formula & symmetry & system & method & remark & result & observed \\
\hline
Li2GeO3 & Cmc21 & - & DFT-PBEsol & - & volume 10.6 Å³/atom & volume 10.66 Å³/atom (diffraction) \\
Pd12AuSn3 & P4/mmm & -2% uniaxial strain along [001] & PET-OMat-S (machine-learned potential) & - & strain energy per atom 1.481 meV atom⁻¹; uniaxial tensile stress (negative in compression) -1.393 GPa & - \\
antimony oxybromide (SbOBr) & P4/nmm & +4.5% biaxial strain in the (001) plane & OFR2 & - & computed E_gap 1.23 eV & - \\
chalcopyrite magnesium silicon phosphide & - & - & r²SCAN-L & doubtful: it includes the strain energy of another functional's geometry & ΔH_f -0.50 eV/atom & - \\
orthorhombic NiGe & Pnma & -1% uniaxial strain along [001] & DFT-PBEsol & - & average DOS within approximately ±0.2 eV of the Fermi level 0.268 states/eV per atom; strain energy per atom 0.608 meV atom⁻¹; uniaxial tensile stress (negative in compression) -1.351 GPa & - \\
Nb5CuAl4 & P4/mmm & +1.6% biaxial strain in the (110) plane & DFT-r2SCAN & - & strain along the (110) plane normal -2.610 % & - \\
LiNbFeSn & F-43m & +1% biaxial strain in the (001) plane, other dimensions held & DFT-HSE06 & - & computed direct gap E_g,dir 1.756 eV; strain energy per atom 2.935 meV atom⁻¹; mean biaxial stress (tension positive) 3.686 GPa & - \\
AsOF & P2_1 & +1% biaxial strain in the (010) plane & HSE06+D3(BJ) & - & computed direct gap E_g,dir 5.673 eV & - \\
MnV5Cr2 & I4/mmm & - & DFT-PBEsol & - & ΔH_f -0.13 eV/atom & - \\
CoGa2Al6 & P-62m & - & DFT-r2SCAN & - & ΔH_f -0.13 eV/atom & - \\
Ti2SiCrC4 & P3m1 & - & DFT-r2SCAN & - & ΔH_f -0.12 eV/atom & - \\
Si3CGe2 & P-4m2 & - & DFT-PBEsol & - & ΔH_f 0.27 eV/atom & - \\